Computed values

PBE predicts that ferroelectric LiNbO₃ [R3c, no. 161] (-1.2% uniaxial strain along [0001]) has an a of 5.201 Å, a lattice parameter c of 13.83 Å, a density of 4.545 g/cm^3, a ⟨dNN⟩ of 1.925 Å, a shortest center-to-vertex distance in the Li coordination polyhedron of 2.079 Å and a longest Li bond length in the first coordination shell of 2.263 Å. As measured, unstrained LiNbO3 (R3c) has a = 5.148, c = 13.848 Å (powder XRD). As measured, unstrained LiNbO3 (trigonal, R3c) has a density of 4.64 g/cm³ (X-ray density). PBE predicts that TiPdAlAs [Pmn21] has an a of 3.588 Å, a cell length b of 5.824 Å, a lattice parameter c of 6.543 Å, a density of 6.223 g/cm^3, a ⟨dNN⟩ of 2.550 Å and a shortest center-to-vertex distance in the As coordination polyhedron of 2.560 Å. PBEsol gives Pb₄SnTe₅ [C2/m, no. 12] (+1% biaxial strain in the (100) plane) an a of 14.92 Å, a cell length b of 4.578 Å, a lattice parameter c of 11.22 Å, a density of 7.902 g/cm^3, a ⟨dNN⟩ of 3.194 Å and a shortest center-to-vertex distance in the Sn coordination polyhedron of 3.165 Å. r2SCAN gives stannite-type Cu₂HgGeS₄ (+0.75% uniaxial strain along [110]) an a of 5.530 Å, a lattice parameter c of 10.44 Å, a density of 5.498 g/cm^3, a ⟨dNN⟩ of 2.305 Å, a shortest center-to-vertex distance in the Ge coordination polyhedron of 2.253 Å and a longest Ge bond length in the first coordination shell of 2.255 Å. When unstrained Cu2HgGeS4 (low-temperature tetragonal, I-42m) is measured, the density is 5.5339 g/cm³ (calculated from X-ray cell). When unstrained Cu2HgGeS4 (I-42m) is measured, a = 5.49 Å. PBE gives Fe₃Ni₂ [P4/mmm, no. 123] an a of 2.498 Å, a lattice parameter c of 18.29 Å, a density of 8.295 g/cm^3 and a ⟨dNN⟩ of 2.498 Å. LDA predicts that GaAl₃O₆ [R3, no. 146] (+1.5% biaxial strain in the (0001) plane) has an a of 4.856 Å, a lattice parameter c of 12.88 Å, a density of 4.670 g/cm^3, a ⟨dNN⟩ of 1.872 Å, a shortest center-to-vertex distance in the Al coordination polyhedron of 1.865 Å and a longest Al bond length in the first coordination shell of 1.977 Å. PBE+D3(BJ) gives BiSbSe₃ [Cm, no. 8] an a of 14.61 Å, a cell length b of 4.002 Å, a lattice parameter c of 9.174 Å, a density of 7.045 g/cm^3, a ⟨dNN⟩ of 2.721 Å and an angle between the a and c axes of the conventional cell of 93.84 °. r2SCAN gives CsRbPt₃S₄ [Fmm2, no. 42] an a of 6.440 Å, a cell length b of 10.95 Å, a lattice parameter c of 13.54 Å, a density of 6.482 g/cm^3 and a ⟨dNN⟩ of 2.646 Å. PBEsol predicts that Cd₃S₂Se [P2/m, no. 10] (-2.4% biaxial strain in the (001) plane) has an a of 6.564 Å, a cell length b of 3.780 Å, a lattice parameter c of 9.733 Å, a density of 6.607 g/cm^3, a ⟨dNN⟩ of 2.696 Å and a shortest center-to-vertex distance in the Cd coordination polyhedron of 2.666 Å. PBE gives Sr₃Ru₂O₇ [I4/mmm, no. 139] (-0.75% uniaxial strain along [110]) an a of 3.963 Å, a lattice parameter c of 20.51 Å, a density of 5.951 g/cm^3, a ⟨dNN⟩ of 2.136 Å, a shortest center-to-vertex distance in the Sr coordination polyhedron of 2.462 Å and a longest Sr bond length in the first coordination shell of 2.827 Å. In experiments on unstrained Sr3Ru2O7 (Sr3Ti2O7 type, I4/mmm), a = 3.89, c = 20.552 Å. PBEsol predicts that In₄SbAs₃ [P3m1, no. 156] (+0.8% biaxial strain in the (0001) plane) has an a of 4.409 Å, a lattice parameter c of 14.32 Å, a density of 5.552 g/cm^3, a ⟨dNN⟩ of 2.666 Å, a shortest center-to-vertex distance in the Sb coordination polyhedron of 2.767 Å and a longest Sb bond length in the first coordination shell of 2.830 Å. PBE+U gives Tl₂NiVO₄ [Imma, no. 74] an a of 6.501 Å, a cell length b of 7.065 Å and a lattice parameter c of 9.580 Å. PBE predicts that Cd₂AsI [R3m, no. 160] (at 2 GPa) has an a of 4.498 Å, a lattice parameter c of 22.31 Å, a density of 5.439 g/cm^3, a ⟨dNN⟩ of 2.676 Å and an avg. 1NN shell distance (Cd site) of 2.585 Å. LDA gives KGe₃P₃ [Pmc2₁, no. 26] (+2.4% biaxial strain in the (001) plane) an a of 3.700 Å, a cell length b of 9.129 Å, a lattice parameter c of 10.17 Å, a density of 3.382 g/cm^3, a ⟨dNN⟩ of 2.467 Å and a shortest center-to-vertex distance in the Ge coordination polyhedron of 2.306 Å. rev-vdW-DF2 gives CuSn3O4 [P4mm] (+1% biaxial strain in the (001) plane) an a of 3.883 Å, a lattice parameter c of 8.956 Å, a density of 5.949 g/cm^3, a ⟨dNN⟩ of 2.147 Å, a shortest center-to-vertex distance in the Sn coordination polyhedron of 2.247 Å and a longest Sn bond length in the first coordination shell of 2.269 Å. r2SCAN gives Si4C3Ge [P-4m2] an a of 3.225 Å, a lattice parameter c of 9.526 Å, a density of 3.703 g/cm^3 and a ⟨dNN⟩ of 1.964 Å. PBEsol gives In2GaTe2Se [P3m1] an a of 4.219 Å, a lattice parameter c of 10.19 Å, a density of 6.700 g/cm^3, a ⟨dNN⟩ of 2.935 Å, a shortest center-to-vertex distance in the In coordination polyhedron of 2.873 Å and a longest In bond length in the first coordination shell of 3.073 Å. PBEsol predicts that InAl₃P₂As₂ [Pmm2, no. 25] has an a of 4.006 Å, a cell length b of 4.019 Å, a lattice parameter c of 11.34 Å, a density of 3.707 g/cm^3, a ⟨dNN⟩ of 2.425 Å and a shortest center-to-vertex distance in the Al coordination polyhedron of 2.386 Å. rev-vdW-DF2 gives Mo4STe7 [P3m1] an a of 3.488 Å, a lattice parameter c of 27.66 Å, a density of 7.460 g/cm^3, a ⟨dNN⟩ of 2.682 Å, a shortest center-to-vertex distance in the Te coordination polyhedron of 2.722 Å and a longest Te bond length in the first coordination shell of 2.740 Å. r2SCAN gives GeSi7 [C2/m] (-1.5% biaxial strain in the (010) plane) an a of 24.94 Å, a cell length b of 3.895 Å, a lattice parameter c of 6.594 Å, a density of 2.803 g/cm^3, a ⟨dNN⟩ of 2.333 Å and a shortest center-to-vertex distance in the Ge coordination polyhedron of 2.368 Å. PBEsol predicts that GaAl₃N₄ [Pm, no. 6] (+1% biaxial strain in the (010) plane) has an a of 5.094 Å, a cell length b of 3.112 Å, a lattice parameter c of 5.472 Å, a density of 3.957 g/cm^3, a ⟨dNN⟩ of 1.905 Å and a shortest center-to-vertex distance in the N coordination polyhedron of 1.893 Å. r2SCAN gives Pd7Ga3 [C2/m] an a of 13.62 Å, a cell length b of 4.067 Å, a lattice parameter c of 5.478 Å, a density of 10.81 g/cm^3, a ⟨dNN⟩ of 2.538 Å and an angle between the a and c axes of the conventional cell of 105.1 °. When it is measured, a = 13.595, b = 4.055, c = 5.443 Å (powder XRD, on the paper's own axes). PBEsol gives HfZrCrN₃ [P3m1, no. 156] an a of 3.151 Å, a lattice parameter c of 7.307 Å, a density of 9.615 g/cm^3, a ⟨dNN⟩ of 2.156 Å, a shortest center-to-vertex distance in the Hf coordination polyhedron of 2.189 Å and a longest Hf bond length in the first coordination shell of 2.233 Å. PBE+U predicts that Ca₂CrSbO₆ [P2₁/m, no. 11] has an a of 5.449 Å, a cell length b of 7.836 Å, a lattice parameter c of 5.607 Å and an angle between the a and c axes of the conventional cell of 90.00 °. PBE+D3(BJ) predicts that TiSnTe₄ [P2/m, no. 10] has an a of 6.174 Å, a cell length b of 3.828 Å, a lattice parameter c of 7.277 Å, a density of 6.545 g/cm^3, a ⟨dNN⟩ of 2.793 Å and an angle between the a and c axes of the conventional cell of 93.01 °. PBEsol predicts that ZrNbN₂ [P6̄m2, no. 187] (+1% biaxial strain in the (0001) plane) has an a of 3.072 Å, a lattice parameter c of 5.485 Å, a density of 7.856 g/cm^3, a ⟨dNN⟩ of 2.225 Å, a shortest center-to-vertex distance in the Zr coordination polyhedron of 2.278 Å and a longest Zr bond length in the first coordination shell of 2.278 Å. PBE gives Sc₃Fe₂₀B₆ [Fm3̄m, no. 225] an a of 10.79 Å. PBEsol predicts that Cs4ZnCl6 [Im-3m] (at 3 GPa) has an a of 9.063 Å, a density of 3.612 g/cm^3, a ⟨dNN⟩ of 2.757 Å, a shortest center-to-vertex distance in the Cs coordination polyhedron of 3.213 Å, a longest Cs bond length in the first coordination shell of 3.213 Å and a (V − V0)/V0 of -15.52 %. LDA gives Cd₃ZnTe₂Se₂ [Cmm2, no. 35] an a of 8.628 Å, a cell length b of 8.691 Å, a lattice parameter c of 6.098 Å, a density of 5.924 g/cm^3, a ⟨dNN⟩ of 2.558 Å and a shortest center-to-vertex distance in the Cd coordination polyhedron of 2.629 Å. LDA gives Sn₂Si₂CGe₃ [Cmm2, no. 35] an a of 7.782 Å, a cell length b of 15.49 Å, a lattice parameter c of 5.511 Å, a density of 5.236 g/cm^3 and a ⟨dNN⟩ of 2.224 Å. PBE predicts that CoCu [P6̄m2, no. 187] has an a of 2.496 Å, a lattice parameter c of 4.244 Å, a density of 8.880 g/cm^3 and a ⟨dNN⟩ of 2.496 Å. PBEsol predicts that Li2SrSiO4 [P3121] (at 15 GPa) has an a of 4.801 Å, a lattice parameter c of 12.00 Å, a density of 4.025 g/cm^3, a ⟨dNN⟩ of 1.780 Å, a shortest center-to-vertex distance in the Li coordination polyhedron of 1.827 Å and a longest Li bond length in the first coordination shell of 1.918 Å. When Li2SrSiO4 (P3121) at ambient pressure is measured, a = 5.023, c = 12.457 Å.